DFT results

ordered NiGe0.25Si0.75 (space group R3, No. 146), -3% isotropic strain within the (10-10) plane; GGA-PBE; theoretical band gap 0.0 eV
NaCsSe (space group F-43m, No. 216); GW (G₀W₀@LDA); theoretical lowest direct bandgap 3.003 eV
ordered InSb0.75P0.25 (space group P-43m, No. 215); revTPSS (remark: doubtful: it includes the strain energy of another functional's geometry); formation energy 0.0 eV/atom
B2 MnNi (space group Pm-3m, No. 221), external pressure of 10 GPa; GGA-PBE; DOS near EF (about ±0.2 eV) 0.760 states/eV per atom; average vF 3.535 10⁵ m/s; DOS spin polarization near EF -65.44 %; largest single-site spin moment (m_max) 3.431 μB
Tl2Ga2Se3Te (space group P3m1); PET-OMAD-S (machine-learned potential) (remark: doubtful: it includes the strain energy of another functional's geometry); formation energy -0.3 eV/atom
KRbO (space group P4/nmm, No. 129); SevenNet-l3i5+D3(BJ) (machine-learned potential); volume 24 Å³/atom
alpha-Fe; GGA-PBEsol; single-crystal elastic constant C12 174.8 GPa; single-crystal elastic constant C44 124.6 GPa; largest single-site spin moment (m_max) 2.102 μB; Voigt-Reuss-Hill Poisson ratio ν_VRH 0.303; polycrystalline longitudinal sound velocity 6.511 km s⁻¹; transverse elastic wave velocity in the polycrystal 3.463 km s⁻¹; vs measured: C12 134.6 GPa (α, bcc, single crystal, 300 K), C44 112 GPa (α, single crystal, 293 K, ultrasonic), ordered moment 2.2 μB (for Fe, by neutron scattering), Poisson's ratio 0.28 (α, bcc), longitudinal speed of sound 5.85 km/s (plate (bulk) velocity), transverse speed of sound 3.23 km/s (polycrystal, 293 K)
Sc2O2Se (space group I-4m2, No. 119); LDA; softest optical mode frequency at q = 0 (negative if unstable) 70.62 cm^-1
NbTiLaKO6 (space group F-43m, No. 216), external pressure of 2.5 GPa; r²SCAN; DOS near EF (about ±0.2 eV) 0.209 states/eV per atom
MoTe2, sheet, +4.8% uniaxial strain along a shortest lattice vector; LDA; ionization potential 5.2 eV
ordered Mg0.75Zn0.25O (space group C2/m, No. 12), +1.5% isotropic strain within the (001) plane; optB88-vdW; volume 10 Å³/atom
VTaSnS6, two-dimensional crystal; LDA; theoretical band gap 0.0 eV
Al6P3As2Sb (space group C2, No. 5), +3.6% [010]/[001] shear strain; GGA-PBEsol; electron band mass 0.27 mₑ
SnZnTi6 (space group P-6m2, No. 187), +1% isotropic strain within the (11-20) plane; GGA-PBEsol; lattice strain Δd/d0 of the (11-20) planes -0.842 %
GaIn2Sb3 (space group Imm2, No. 44), uniaxial [010] strain of -4.5%; GGA-PBEsol; energy relative to the unstrained structure 14.60 meV per atom; σ_uniaxial (tensile > 0) -3.167 GPa
ZrWS3Se (space group P3m1, No. 156), in the unit cell of WMoS3Se; r2SCAN+D3(BJ) (remark: doubtful); DOS near EF (about ±0.2 eV) 0.164 states/eV per atom
W3Ta (space group Pm-3n, No. 223), -1% isotropic strain within the (110) plane; EAM (force field); volume 17 Å³/atom
CaCN2 (space group R-3m, No. 166), +1.5% [0001]/[1-100] shear strain; LDA; electron band mass 0.58 mₑ
AlGaInN3 (space group Cmc2_1, No. 36); GGA-PBEsol; volume 12 Å³/atom
WNbS4 (space group P-6m2, No. 187); MACE-MPA-0 (machine-learned potential) (remark: doubtful: it includes the strain energy of another functional's geometry); formation energy -0.9 eV/atom
NiPdGe (space group P4/nmm, No. 129); MACE-MPA-0 (machine-learned potential); volume 14 Å³/atom
HgCdMg2Te4 (space group Cm, No. 8), +2% isotropic strain within the (010) plane; revPBE+D3(BJ); volume 34 Å³/atom
Na5Sb5P6H2 (space group Cm, No. 8), +4.5% [100]/[010] shear strain; HSE06@PBE; theoretical lowest direct bandgap 1.195 eV
NaLuCo6O8 (space group R-3); r²SCAN; net magnetic moment μ 0.0 μB per atom